DFT results

Within PBEsol, GeTiO$_4$ [P$\bar{3}$m1, No. 164] (+1.5% strain applied along the [11$\bar{2}$0] axis) is found to have an energy relative to the unstrained cell of 1.011 meV/atom and a uniaxial stress, positive in tension of 0.994 GPa.

Within MACE-MPA-0 (machine-learned potential), MnTiAsBi [P3m1, No. 156] (remark: without LO-TO splitting) is found to have a highest zone-center phonon frequency of 212 cm-1.

Within PBEsol, Sc$_2$BiFeO$_6$ [Cm, No. 8] is found to have a lattice constant a of 8.409 Å, a lattice constant b of 6.001 Å, a lattice constant c of 6.745 Å, a density of 4.398 g/cm³, a mean distance to the nearest neighbour of 1.934 Å and a β of the conventional cell of 90.20 °.

TaNb7N8 [Fmm2] (-3% uniaxial strain along [001]) was studied in PBEsol (remark: doubtful: the average over energy may be far from the value at the Fermi level itself, and can even change the other way), where its density of states within about 0.4 eV of the Fermi level equals 0.111 states/eV per atom.

Within PET-OMAD-S (machine-learned potential), Pt$_3$PdGe$_2$Si$_2$ [Pm, No. 6] (remark: without LO-TO splitting) is found to have a highest zone-center phonon frequency of 375 cm-1.

Within PBEsol, YAl$_7$N$_8$ [P4/mmm, No. 123] is found to have a calculated band gap of 0.3 eV.

Within r²SCAN+D3(BJ), AuBr [P42/ncm] (+2.4% biaxial strain in the (001) plane, other dimensions held) is found to have a mean electron effective mass of 0.73 m_e.

Within PBE, Sr$_3$Hf$_3$Al$_{16}$ [C2/m, No. 12] (ε$_{biax}$ = -2% in the (001) plane) (remark: doubtful) is found to have an energy relative to the unstrained cell of 7.634 meV/atom.

MgZn$_5$Te$_6$ [Pmm2, No. 25] was studied in PBE+D2, where its calculated smallest direct gap equals 1.450 eV.

Within SCAN, MgPb$_2$S$_2$Se [Immm, No. 71] is found to have a mean electron effective mass of 0.25 m_e.

LaSH [P4/nmm, No. 129] was studied in PBE+D3, where its volume equals 18 Å³/atom.

ScGe2SbTe5 [P3m1] was studied in r²SCAN+rVV10 (remark: doubtful: it includes the strain energy of another functional's geometry), where its formation energy equals -0.4 eV/atom.

Within rigid-ion Morse (force field), GeSi$_2$O$_6$ [C222, No. 21] (ε$_{biax}$ = +2% in the (100) plane) is found to have an energy relative to the unstrained cell of 7.167 meV/atom and a mean in-plane stress, positive in tension of 3.865 GPa.

MnSnAs$_2$O$_8$ [C2/c, No. 15] was studied in PBE+U, where its formation energy equals -1.7 eV/atom.

orthorhombic SnSe [Pnma, No. 62] (ε$_{biax}$ = +2.4% in the (100) plane) was studied in LDA, where its hole mass (harmonic mean over directions) equals 0.290 m_e, its energy relative to the unstrained cell equals 7.818 meV/atom and its mean in-plane stress, positive in tension equals 1.905 GPa. When unstrained SnSe (orthorhombic, distorted NaCl, Pnma) is measured, the hole mass is 0.15 m_e.

Ga$_4$TeSe$_2$S [P3m1, No. 156] was studied in PBE+D3(BJ), where its lowest optical phonon at the zone centre (negative if imaginary) equals 20.24 cm⁻¹.

VS$_2$ [P$\bar{3}$m1, No. 164] was studied in LDA, where its density of states within about 0.2 eV of the Fermi level equals 0.640 states/eV per atom and its mean Fermi velocity equals 3.661 10⁵ m/s.

α-SnS was studied in rev-vdW-DF2, where its lattice constant a equals 11.35 Å, its lattice constant b equals 4.026 Å, its lattice constant c equals 4.309 Å, its density equals 5.084 g/cm³ and its mean distance to the nearest neighbour equals 2.647 Å. Experiment gives it a = 11.19, b = 3.98, c = 4.33 Å (295 K, synchrotron powder XRD, on the paper's own axes) and a density of 5.22 g/cm³ (herzenbergite).

ZrN [P63/mmc] (+0.75% biaxial strain in the (10-10) plane) was studied in PET-OMat-S (machine-learned potential), where its energy relative to the unstrained cell equals 1.929 meV/atom and its mean in-plane stress, positive in tension equals 3.473 GPa.

Within r²SCAN+rVV10, In$_3$GaSe$_2$S$_2$ [P3m1, No. 156] is found to have a lowest optical phonon at the zone centre (negative if imaginary) of 17.87 cm⁻¹.

Y$_2$ZrN$_2$S$_2$ [P$\bar{6}$m2, No. 187] was studied in rSCAN, where its calculated band gap equals 1.2 eV.

BaHF [F$\bar{4}$3m, No. 216] was studied in PET-MAD-S 1.6 (machine-learned potential), where its shear modulus (Hill average) equals 25.41 GPa, its Young's modulus (Hill average) equals 63.51 GPa, its elastic constant C11 equals 69.54 GPa, its elastic constant C12 equals 28.69 GPa, its elastic constant C44 equals 29.40 GPa and its Poisson's ratio (Hill average) equals 0.250.

h-BN (-1% strain applied along the [1$\bar{1}$00] axis) was studied in GFN1-xTB (tight binding), where its energy relative to the unstrained cell equals 2.244 meV/atom and its uniaxial stress, positive in tension equals -7.873 GPa.

Within PBEsol, Mg$_2$LaPd$_9$ [R$\bar{3}$m, No. 166] (at the lattice parameters of Mg$_2$LaNi$_9$) is found to have a mean distance to the nearest neighbour of 2.465 Å and a mean distance from the Pd site to its first shell of neighbours of 2.427 Å.